DFT results

* aluminum vanadate (space group P2/c, #13): HSE06 computed band gap 2.8 eV
* B1 Cu2 Ga1 Te4 (space group I-4, #82), ε_[100] = -1%, uniaxial: PBEsol (remark: doubtful) static dielectric constant 14
* CdBe4S2Se3 (space group Imm2), -3% uniaxial strain along [010]: r²SCAN volume 18 Å³ per atom
* Cd2 Mg3 S6 Zn1 (space group P1, #1): r²SCAN static dielectric constant 7
* As1 La1 S2 (space group Cm, #8): PBEsol hole mass (harmonic mean over directions) 1.380 m_e, shear modulus (Hill average) 13.13 GPa, Young's modulus (Hill average) 34.48 GPa, Poisson's ratio (Hill average) 0.313, longitudinal speed of sound in a polycrystal 3.492 km/s
* Cu3 O1 (space group P-31m, #162): HSEsol volume 11 Å³ per atom
* L10 AuCu: EAM (force field) volume 14 Å³ per atom [lab value: volume 14.39 Å³/atom (diffraction)]
* In2Ga3N2As3 (space group Imm2): r²SCAN volume 19 Å³ per atom
* Cd1 Pb5 S5 Se1 (space group P3m1, #156), ε_[0001] = +1%, uniaxial: PBEsol volume 25 Å³ per atom
* MgCu4Sn-type MgYNi4: r²SCAN density of states within about 0.2 eV of the Fermi level 0.764 states/eV per atom
* MnCuPtAu (space group Pmmm): r²SCAN volume 15 Å³ per atom
* Al1 Ni2 Y2 (space group Immm, #71), cell parameters taken from Er2Ni2Al: PBEsol (remark: without LO-TO splitting) highest zone-center phonon frequency 320 cm⁻¹
* LuSi2NbO8 (space group I-4m2): revTPSS (remark: doubtful: it includes the strain energy of another functional's geometry) formation energy -2.9 eV per atom
* Au1 B1 Ca1 (space group P-6m2, #187): r²SCAN formation energy -0.2 eV per atom
* Al2 Co2 Ti1 (space group I4/mmm, #139): HSE06 (remark: doubtful: it relaxed to a cell whose proportions differ from the given one's by over 8%) formation energy -0.4 eV per atom
* Al1 As1 Ga1 N1 (space group P222_1, #17), (010) in-plane biaxial strain of +2%: HSE06 computed band gap 0.0 eV
* L12 ZrPt3 (space group Pm-3m), -1.5% biaxial strain in the (001) plane: r²SCAN lowest optical phonon at the zone centre (negative if imaginary) 107.8 cm⁻¹
* Bi1 Li1 Rb2 (space group Cmcm, #63), +2% biaxial (001) strain at constant perpendicular cell length: r²SCAN (remark: without LO-TO splitting) highest zone-center phonon frequency 397 cm⁻¹
* Cd1 Mn3 N1 (space group Pm-3m, #221): MS2 (remark: not the ground state) net magnetic moment 2.0 μB per atom
* Pd2 Si4 Ta1 V1 (space group P4/mmm, #123): N12 formation energy -0.5 eV per atom
* Mo3 Pt1 Rh2 (space group P3m1, #156): mBEEF density of states within about 0.2 eV of the Fermi level 1.003 states/eV per atom
* Cd1 Mg3 S2 Te3 Zn1 (space group Cm, #8), (001) in-plane biaxial strain of -1.6%: r²SCAN energy relative to the unstrained cell 2.829 meV/atom, mean in-plane stress, positive in tension -1.008 GPa
* Ag2 Se1 Te2 Ti1 (space group Cmc2_1, #36): HSE06 computed band gap 0.9 eV
* Mn2 Ta1 Ti4 V3 (space group Amm2, #38): r²SCAN formation energy 0.0 eV per atom
* perovskite LaNiO3 (space group R-3c, #167): r²SCAN+rVV10 formation energy -2.6 eV per atom
* Ga2Al2BiSb3 (space group C2): r²SCAN+rVV10 formation energy -0.2 eV per atom
* Mg2 Nb1 Pd3 (space group P4/mmm, #123), (100) in-plane biaxial strain of -1%: r²SCAN density of states within about 0.2 eV of the Fermi level 0.375 states/eV per atom, energy relative to the unstrained cell 2.443 meV/atom, mean in-plane stress, positive in tension -2.586 GPa
* Al5 C3 N1 (space group P6_3mc, #186): GW (G0W0@PBEsol) computed band gap 1.6 eV [lab value: Al5 C3 N1 (alloy, P63/mmc): band gap 2.2 eV]
* La1 Pt2 Si1 (space group R-3m, #166): HSE06 computed band gap 0.0 eV
* Cu1 O2 Rb5 Te1 (space group P4/mmm, #123): PBEsol formation energy -1.0 eV per atom
* I1 La1 O4 P2 (space group P4/mmm, #123): MACE-MPA-0 (machine-learned potential) formation energy -1.5 eV per atom
* C2 Mg1 O6 Sr1 (space group R-3, #148): OFR2 volume 11 Å³ per atom